Simulation summary

In₂AgAu (Pm); DFT-PBEsol (remark: doubtful: it relaxed to a cell whose proportions differ from the given one's by over 8%); Hill-averaged Poisson ratio: 0.377; longitudinal acoustic velocity (polycrystalline average): 3.173 km s⁻¹; polycrystalline transverse sound velocity: 1.410 km s⁻¹; θD from elastic constants: 173.4 K
ZrMg₆Te₈ (Fm3̄m); DFT-PBEsol; Hill-averaged Poisson ratio: 0.243; longitudinal acoustic velocity (polycrystalline average): 3.905 km s⁻¹; polycrystalline transverse sound velocity: 2.276 km s⁻¹; θD from elastic constants: 250.0 K
RhTiLiSi (F4̄3m); AM05; Hill-averaged Poisson ratio: 0.262; longitudinal acoustic velocity (polycrystalline average): 7.023 km s⁻¹; polycrystalline transverse sound velocity: 3.990 km s⁻¹; θD from elastic constants: 562.4 K
MoWTaTi (Pmmm); DFT-PBEsol; Hill-averaged Poisson ratio: 0.387; longitudinal acoustic velocity (polycrystalline average): 4.732 km s⁻¹; polycrystalline transverse sound velocity: 2.033 km s⁻¹; θD from elastic constants: 271.6 K
C15 V₂Ta (Fd3̄m); DFT-r2SCAN; Hill-averaged Poisson ratio: 0.423; longitudinal acoustic velocity (polycrystalline average): 4.916 km s⁻¹; polycrystalline transverse sound velocity: 1.798 km s⁻¹; θD from elastic constants: 246.7 K [lab value: Poisson's ratio = 0.375 (300 K, resonant ultrasound spectroscopy), Debye temperature = 295 K (polycrystal, from elastic constants, resonant ultrasound spectroscopy)]
AlCuPd₂ (Cmmm); DFT-PBEsol; Hill-averaged Poisson ratio: 0.342; longitudinal acoustic velocity (polycrystalline average): 5.328 km s⁻¹; polycrystalline transverse sound velocity: 2.613 km s⁻¹; θD from elastic constants: 367.4 K
SnCuAuZr (Pmmm); DFT-PBEsol; Hill-averaged Poisson ratio: 0.319; longitudinal acoustic velocity (polycrystalline average): 4.327 km s⁻¹; polycrystalline transverse sound velocity: 2.233 km s⁻¹; θD from elastic constants: 284.4 K
rock-salt CsBr; DFT-r2SCAN; Hill-averaged Poisson ratio: 0.307; longitudinal acoustic velocity (polycrystalline average): 2.319 km s⁻¹; polycrystalline transverse sound velocity: 1.224 km s⁻¹; θD from elastic constants: 111.3 K [lab value: CsBr (CsCl structure, Pm-3m): longitudinal speed of sound = 2.464 km/s (polycrystal, derived from elastic constants and density, VRH average), transverse speed of sound = 1.393 km/s (polycrystal, derived from elastic constants and density, VRH average), Debye temperature = 136.5 K (300 K, from elastic constants, Hill average of single-crystal constants); CsBr (Pm-3m): Poisson's ratio = 0.263 (298 K, adiabatic, Hill average of single-crystal elastic constants, ultrasonic)]
K2TiTeO6 (Fm-3m); DFT-PBEsol; Hill-averaged Poisson ratio: 0.214; longitudinal acoustic velocity (polycrystalline average): 8.146 km s⁻¹; polycrystalline transverse sound velocity: 4.915 km s⁻¹; θD from elastic constants: 707.6 K
InRuSr₂O₆ (Fm3̄m); DFT-PBEsol (remark: not the ground state); Hill-averaged Poisson ratio: 0.308; longitudinal acoustic velocity (polycrystalline average): 6.389 km s⁻¹; polycrystalline transverse sound velocity: 3.366 km s⁻¹; θD from elastic constants: 476.1 K
RuGe (Pm3̄m); PET-OMAD-S (machine-learned potential); Hill-averaged Poisson ratio: 0.327; longitudinal acoustic velocity (polycrystalline average): 5.566 km s⁻¹; polycrystalline transverse sound velocity: 2.821 km s⁻¹; θD from elastic constants: 395.7 K
Hf3TaN (Pm-3m); DFT-HSE06; Hill-averaged Poisson ratio: 0.250; longitudinal acoustic velocity (polycrystalline average): 4.781 km s⁻¹; polycrystalline transverse sound velocity: 2.761 km s⁻¹; θD from elastic constants: 350.5 K
Sc₃MgC (Pm3̄m); DFT-PBEsol; Hill-averaged Poisson ratio: 0.267; longitudinal acoustic velocity (polycrystalline average): 7.202 km s⁻¹; polycrystalline transverse sound velocity: 4.064 km s⁻¹; θD from elastic constants: 503.2 K
Pd₄Ru₃CoSi₄ (I4̄2m); DFT-PBEsol; Hill-averaged Poisson ratio: 0.408; longitudinal acoustic velocity (polycrystalline average): 5.295 km s⁻¹; polycrystalline transverse sound velocity: 2.084 km s⁻¹; θD from elastic constants: 293.3 K
AuCa₂P (Fm3̄m); DFT (LDA); Hill-averaged Poisson ratio: 0.263; longitudinal acoustic velocity (polycrystalline average): 4.430 km s⁻¹; polycrystalline transverse sound velocity: 2.511 km s⁻¹; θD from elastic constants: 300.8 K
AuCu₄Sc (F4̄3m); DFT-PBEsol; Hill-averaged Poisson ratio: 0.340; longitudinal acoustic velocity (polycrystalline average): 4.674 km s⁻¹; polycrystalline transverse sound velocity: 2.302 km s⁻¹; θD from elastic constants: 323.2 K